DFT results

rhombohedral Sn₂CaSb₂ in R-3m | r2SCAN+rVV10 | G: 30 GPa | Young's modulus: 72 GPa
rhombohedral Zn₁₂Ni₅Y₂ in R-3m | DFT-r2SCAN | G: 54 GPa | Young's modulus: 141 GPa
rhombohedral ZrHf₂C₂ in R-3m | DFT-r2SCAN | G: 71 GPa | Young's modulus: 186 GPa
CuB4O7 in Cmcm | r2SCAN+U, Reuss's bound at 300 K | Reuss bound on the bulk modulus at T = 300 K calculated with r²SCAN+U: 206.7 GPa
rhombohedral Mn₃TeO₆ (manganese orthotellurate) in R-3 | DFT-r2SCAN | bulk modulus B: 133 GPa
monoclinic MoLaO₄ in P2₁/c | HSE06, on the structure from r2SCANh | ion-clamped dielectric constant from the HSE06 hybrid functional: 5.36
L12 Ir₃Pa | PET-MAD scaled to r2SCAN, in a cluster expansion on structures that the potential relaxed and DFT didn't | antisite concentration at 1000 K from a DFT-scaled cluster expansion of a machine-learned potential: 0.0 % | E_ord (MLIP-CE, scaled to DFT): 624 meV atom⁻¹
trigonal Al₂Ga₄O₉ in P-3c1 | DFT-HSE06 | calculated energy band gap: 5.56 eV
PuIn2Bi in P4/mmm | DFT-r2SCAN | ΔHf: -0.45 eV atom⁻¹
HfS2 in P-3m1 | DFT-r2SCAN | electronic part of the relative permittivity at the r²SCAN level: 6.96 [experimental value: electronic permittivity = 6.2 (in the basal plane, infrared reflectivity)]
chalcopyrite copper aluminum ditelluride, temperature: 300 | Boltzmann equation in PBEsol | average lattice thermal conductivity at 300 K from the Boltzmann transport equation (PBEsol): 11.74 W m-1 K-1 | smallest principal value of the PBEsol BTE lattice thermal conductivity tensor at 300 K: 11.61 W m-1 K-1 | ratio of highest to lowest directional lattice thermal conductivity at 300 K from the Boltzmann transport equation with PBEsol: 1.02 | PBEsol-BTE average phonon linewidth normalized by frequency at 300 K: 1.01 % | fraction of lattice thermal conductivity due to wave-like tunneling at 300 K from the Boltzmann transport equation with PBEsol: 0.88 % [experimental value: thermal conductivity = 0.0325 W/(cm K) (chalcopyrite)]
RuGa2 in Fddd | DFT-r2SCAN | pressure coefficient of the highest zone-center phonon frequency: 2.59 cm⁻¹ per GPa | Grüneisen constant of the highest-wavenumber vibration at the Brillouin zone centre: 1.56 | pressure slope dν/dP of the highest-wavenumber Raman band: 2.59 cm⁻¹ per GPa | lowest Grüneisen coefficient of Brillouin-zone-centre vibrations with frequencies exceeding 50 cm⁻¹: 1.22 | B (hydrostatic compression): 176 GPa | highest zone-centre vibrational wavenumber excluding the longitudinal-optical (LO) shift: 292 cm-1
rhombohedral Zr₅C₄ in R-3m | DFT-r2SCAN (remark: the magnetic order is undecided) | maximum local magnetic moment: 0.06 μB | saturation magnetic polarisation Js: 0.03 T | abs((N_↑ − N_↓)/(N_↑ + N_↓)) at EF: 29 %
rhombohedral CoLa₂Ca in R3m | DFT-r2SCAN | ΔHf: 0.04 eV atom⁻¹
monoclinic Ag₇Pt₄ in Cm | DFT-r2SCAN | bulk modulus B: 150 GPa
kagome iron monostannide in P6/mmm | DFT-r2SCAN | calculated energy band gap: 0.00 eV [experimental value: band gap = 0 eV (metallic, no gap)]
triclinic V₄SrO₁₀ in P-1 | DFT-HSE06 | calculated smallest direct gap: 2.08 eV
tetragonal Pd₃Mg₂Sc₃ in P4mm | DFT-r2SCAN | mass density: 5.59 g cm⁻³ | energy relative to the most stable decomposition products: 39 meV atom⁻¹ | cohesive energy Ec: 4.13 eV atom⁻¹ | total density of states (TDOS) at EF: 0.49 per eV per atom
monoclinic HfCa₂O₄(11-1) slab in C2/m | DFT-r2SCAN | ionization potential: 4.84 eV
TiNb4Mo3 in P4/mmm | DFT-r2SCAN | ΔHf: -0.08 eV atom⁻¹
monoclinic Bi₄Na₂O₇(11-1) slab in C2/c | DFT-r2SCAN | specific surface energy: 0.33 J/m^2
monoclinic IrBa₂RbO₆ in P2₁/c | DFT-r2SCAN (remark: the magnetic order is undecided) | total magnetic moment per atom: 0.20 μB/atom
tetragonal Fe₅Ge₂B(301) slab in I4/mcm | DFT-r2SCAN | specific surface energy: 1.46 J/m^2
triclinic Hf₃CeO₈ in P-1 | DFT-HSE06 | calculated energy band gap: 3.93 eV